Calculated properties

Crystal; Space group; System; Method; Remark; Volume [Å3/atom]; experiment
triclinic niobium trisulphide; -; ε_biax = +1.6% in the (001) plane; rev-vdW-DF2; -; 19.4; -
intermetallic NbCu2CoAl2; Pmma; -2% strain applied along the [010] axis; r²SCAN; -; 13.0; -
BGa4In3Sb8; P3m1; +2.4% strain applied along the [11-20] axis; GGA-PBEsol; -; 29.6; -
zinc hafnium nitride (ZnHfN2); P3m1; -; vdW-DF-C09; -; 12.0; -
C22H12N2O2S; P-1; -; rVV10; -; 9.9; volume = 10.21 Å³/atom (173 K, diffraction)
yttrium indium aluminum nitride (YIn2AlN4); I4/mmm; -; GGA-PBEsol; -; 12.1; -
intermetallic SrIr2In9; P6/mmm; ε_biax = +1.2% in the (11-20) plane; r²SCAN; -; 24.9; -
Fe3Ge; Pm-3m; -; DFT-LDA; -; 11.0; Fe3Ge (P63/mmc): volume = 12.21 Å³/atom (diffraction)
intermetallic V5Pd; P4/mmm; ε_biax = +0.8% in the (001) plane; MEAM (force field); -; 14.2; -
ordered Rb1.5K0.5CuAs; Pm; -; GGA-PBEsol; -; 29.4; -
tantalum nickel aluminum germanide (TaNi2Al2Ge); I4/mmm; -; GGA-PBEsol; -; 13.2; -
cadmium zinc bismuth antimonide (CdZn2BiSb); P-3m1; ε_biax = -0.5% in the (0001) plane; r²SCAN; -; 24.9; -
Ti3NbSi2; Fmm2; -; r²SCAN; -; 15.6; -
B2CaF2O3; P31m; -; WC; -; 9.2; -
CdCl6Si; R-3; -; GGA-PBEsol; -; 21.7; -
intermetallic YGa3; Pm-3m; -; GGA-PBEsol; -; 18.6; -
scandium copper telluride (ScCuTe2); R-3m; -; GGA-PBEsol; -; 23.1; -
rubidium strontium tin sulfide (Rb2SrSn2S4); C2/m; -; GGA-PBEsol; -; 29.5; -
GeO6SiSn; P1; ε_biax = +2.4% in the (010) plane; PET-MAD-S 1.6 (machine-learned potential); -; 14.9; -
fluorite-type nickel disilicide; -; ε_biax = +0.75% in the (001) plane; WC; -; 13.3; unstrained NiSi2 (Fm-3m): volume = 13.17 Å³/atom (diffraction)
B2 AlPd; -; ε_biax = -0.8% in the (001) plane; r²SCAN; doubtful: the k-mesh, or the interpolation on it, may be too coarse; 14.2; -
Ca6F6O2S; P-31m; -; SevenNet-l3i5+D3(BJ) (machine-learned potential); -; 14.7; -
HgLi2S2Se2Si; Fmm2; -; r²SCAN; -; 22.3; -
intermetallic Pu3Al; P4mm; ε_biax = +3.6% in the (001) plane; GGA-PBEsol; -; 19.7; -